Computed values

When MoRb2Se4 (Pnma) is calculated with r2SCAN+rVV10, the enthalpy of formation is -0.98 eV/atom. We ran r2SCAN+rVV10 on FeS (P42/mnm) and found that its net magnetic moment μ is 0.00 μB/atom. When potassium nickel trichloride (P6_3/mmc) is calculated with GGA-PBE, the maximum on-site magnetic moment is 1.45 Bohr magnetons, the net magnetization is 0.00 T and the ferromagnetic stabilization energy relative to the lowest competing magnetic order is -12.5 meV per magnetic atom. We ran r2SCAN+rVV10 on AuLiS (Fddd) and found that its density ρ is 7.01 g/cm3, its decomposition energy (negative if stable) is -3 meV/atom and its cohesive energy E_c is 3.63 eV/atom. We ran HSE on cesium tin tribromide (P2_1/c) and found that its calculated bandgap energy is 2.84 eV. When perovskite PbRuO3 (Pnma) is calculated with r²SCAN, the maximum on-site magnetic moment is 1.11 Bohr magnetons, the net magnetization is 0.38 T, the abs((N_↑ − N_↓)/(N_↑ + N_↓)) at E_F is 97 % and the ferromagnetic stabilization energy relative to the lowest competing magnetic order is 31 meV per magnetic atom. We ran GGA-PBE on Cu2FeBaAs2 (Cmcm) and found that its enthalpy of formation is -0.45 eV/atom. When HgLi4As2Se8 (P-4) is calculated with r²SCAN, the electronic dielectric permittivity ε_el (r2SCAN meta-GGA) is 6.30. We ran r²SCAN on ZrCuSi (Pnma) and found that its Cu d bandwidth W_d (middle 80% of filled states) is 2.23 eV. When β-BiCsS2 is calculated with HSE, the calculated bandgap energy is 2.07 eV. In experiments on BiCsS2 (P21/c), the band gap is 1.43 eV (β, CsSbS2 type). When Rb3MnF6 (I41/a) is calculated with r2SCAN+U, the enthalpy of formation is -2.99 eV/atom. When TiScSi2 (Pmn2_1) is calculated with r²SCAN, the density ρ is 3.78 g/cm3, the decomposition energy (negative if stable) is 41 meV/atom, the cohesive energy E_c is 5.30 eV/atom and the N(E_F) is 0.61 per eV per atom. When double perovskite YNaCs2Br6 is calculated with r²SCAN, the atomic volume is 36.4 Å³/atom. Measurements on YNaCs2Br6 (Fm-3m) find a volume of 36.12 Å³/atom (diffraction). We ran r2SCAN+rVV10 on α-VO(SO4) (P4/n) and found that its atomic volume is 11.0 Å³/atom. Experiment gives it a volume of 11.48 Å³/atom (diffraction). When gallium phosphite (Pm) is calculated with GGA-PBE, the atomic volume is 17.6 Å³/atom. In the lab, Ga2(HPO3)3 (P63/m) shows a volume of 11.55 Å³/atom (diffraction). We ran r2SCAN+U on MoCoCsCl6 (F-43m) and found that its enthalpy of formation is -1.33 eV/atom.